DFT results

PBE0@PBE run on Hg2P3Cl (#15), (0 0 1) surface, 11.2 Å film finished: computed E_gap = 1.12 eV
DFT (r2SCAN) run on NbWO4 (P-421m), (100) surface, 4.9 Å film finished: computed E_gap = 0.00 eV
DFT (r2SCAN) run on Cd5S4Se (#44) finished: computed E_gap = 1.39 eV
DFT (LDA) run on Sn2AsBr (#31), sheet, 1 layer finished: computed E_gap = 0.51 eV
PW91 run on tetragonal BaWO4, (0 0 1) surface, 9.7 Å film finished: computed E_gap = 4.48 eV
PBE0@PBE run on MgZnO2 (#166) finished: computed E_gap = 4.88 eV [experiment: Mg0.5Zn0.5O (alloy): band gap = 4.5 eV (film)]
hybrid DFT (HSE06) run on vacancy-ordered double perovskite Rb2SnBr6 (Fm-3m), (111) surface, 12.7 Å film finished: computed E_gap = 2.55 eV
PBEsol+D3(BJ) run on Sn2S3Se (#8), sheet, 2 layers finished: computed E_gap = 0.94 eV
hybrid DFT (HSE06) run on Sb, (0001) film, about 15 Å thick, with Sn for the outermost Sb finished: computed E_gap = 0.00 eV
DFT (LDA) run on KNi2Se2 (I4/mmm), (100) surface, 5.8 Å film finished: computed E_gap = 0.00 eV [experiment: bulk KNi2Se2 (I4/mmm): band gap = 0 eV (a metal, no gap)]
DFT (LDA) run on SnZnTe2 (R3m) finished: computed E_gap = 0.20 eV
LDA (VWN) run on Ni finished: computed E_gap = 0.00 eV [experiment: band gap = 0 eV (a metal, no gap)]
DFT (LDA) run on GaN, (110) film, about 10 Å thick, with In for the outermost Ga finished: computed E_gap = 0.20 eV
DFT (PBE) run on CaCdPb (P-62m), (10-10) surface, 6.7 Å film finished: computed E_gap = 0.00 eV
HSE06@PBE run on InAlPAs (#160), (11-20) surface, 8.2 Å film finished: computed E_gap = 1.99 eV
optB88-vdW run on In2SeS (#160), sheet, 1 layer finished: computed E_gap = 1.76 eV
HSE06@PBE run on rocksalt LiCl finished: computed E_gap = 7.57 eV [experiment: band gap = 9.4 eV (rock salt, mostly low-temperature values)]
DFT (PBE) run on Y2O3 (R-3c), (0001) surface, 7.6 Å film finished: computed E_gap = 2.59 eV [experiment: bulk Y2O3 (Ia-3): band gap = 5.6 eV (approximate value)]
HSEsol run on beta-V2O5 (#11) finished: computed E_gap = 2.84 eV [experiment: V2O5 (Pmmn): band gap = 2.1 eV]
DFT (PBEsol) run on MnP-type PdGe (Pnma), (001) surface, 6.2 Å film finished: computed E_gap = 0.00 eV
DFT (PBEsol) run on trigonal LiNbO3 finished: computed E_gap = 3.47 eV [experiment: band gap = 4.2 eV (trigonal, single crystal)]
HSE06@PBE run on β-Sn3N4, (0001) surface, 5.2 Å film finished: computed E_gap = 0.99 eV [experiment: bulk Sn3N4 (γ, spinel, Fd-3m): band gap = 1.55 eV]
PBE+D3(BJ) run on Sn3Se4S2 (#2) finished: computed E_gap = 0.58 eV
DFT (PBEsol) run on TaSiC2 (#156), (11-20) surface, 6.4 Å film finished: computed E_gap = 0.00 eV
DFT (PBEsol) run on C49 ZrSi2, (1 1 0) surface, 14.3 Å film finished: computed E_gap = 0.00 eV [experiment: bulk ZrSi2 (Cmcm): band gap = 0 eV (metallic, no gap)]
hybrid DFT (HSE06) run on HfTiO4 (#13) finished: computed E_gap = 4.52 eV [experiment: HfTiO4 (orthorhombic, Pbcn): optical gap = 3.42 eV (nanostructure, nanocrystalline sputtered film, allowed indirect transition, optical transmission)]
HSE06@PBE run on α-PbO2-type SnO2 (#60), (0 0 1) surface, 5.3 Å film finished: computed E_gap = 2.16 eV [experiment: SnO2 (Pbcn): band gap = 3.74 eV (film, optical transmission)]
HSE06@PBE run on ZrGe2SiO8 (#65), (1 0 0) surface, 9.3 Å film finished: computed E_gap = 2.73 eV
HSE06@PBE run on Cs2HfCl6 (Fm-3m) finished: computed E_gap = 5.73 eV [experiment: optical gap = 5.6 eV (powder, photoluminescence excitation maximum of the intrinsic 375 nm emission)]
PBE+D3(BJ) run on NiTe (#166) finished: computed E_gap = 0.00 eV
DFT (PBEsol) run on M'-YTaO4 (P2/c), (010) surface, 10.8 Å film finished: computed E_gap = 4.13 eV [experiment: YTaO4 (P2/c): optical gap = 5.1 eV (at an unstated temperature, from absorption and luminescence, on a powder)]
hybrid DFT (HSE06) run on SiSn (#44), (1 0 0) surface, 8.4 Å film, hydrogen-capped finished: computed E_gap = 1.74 eV